DFT results

| crystal | symmetry | system | lab value | method | remark | heat of formation [eV atom⁻¹] |
|---|---|---|---|---|---|---|
| hafnium tantalum niobium carbide HfTaNbC3 | P-3m1, #164 | P-3m1 configuration, 0% heteroatomic pairs | - | PET-OMat-S (machine-learned potential) | - | -0.7 |
| SnSiO4 | P-6m2 | - | - | r²SCAN | - | -2.1 |
| hafnium tungsten niobium nitride Hf2WNb2N5 | Immm, #71 | - | - | SevenNet-0 (machine-learned potential) | - | -1.1 |
| C49 titanium disilicide | - | - | TiSi2 (Fddd): formation enthalpy -160 kJ/mol, or -0.554 eV/atom (mass spectrometry) | SevenNet-l3i5 (machine-learned potential) | - | -0.6 |
| ordered Sn0.25Ge1.75C | Cm, #8 | - | - | revPBE | doubtful: it includes the strain energy of another functional's geometry | 0.7 |
| calcium scandium zirconium oxide CaSc2ZrO6 | P4/mmm, #123 | - | - | GGA-PBEsol | - | -2.9 |
| BC2As | Pmm2, #25 | - | - | MS2 | doubtful: it includes the strain energy of another functional's geometry | 0.6 |
| niobium molybdenum vanadium oxide NbMoV2O8 | Pmmm, #47 | - | - | GGA-PBE | - | -2.2 |
| SrCaRu2O6 | P4/mmm | - | - | GGA-PBE | doubtful: it includes the strain energy of another functional's geometry | -1.7 |
| cristobalite-type germanium(IV) oxide | P4_12_12, #92 | - | GeO2 (phase not stated): formation enthalpy -580 kJ/mol (298 K) | LAK | doubtful: it includes the strain energy of another functional's geometry | -1.8 |
| Be-V-Zn compound Be8VZn4 | I4/mmm, #139 | - | - | GGA-PBE | - | 0.0 |
| iron cobalt nickel boride Fe2CoNiB2 | Fmm2, #42 | - | - | LDA | - | -0.4 |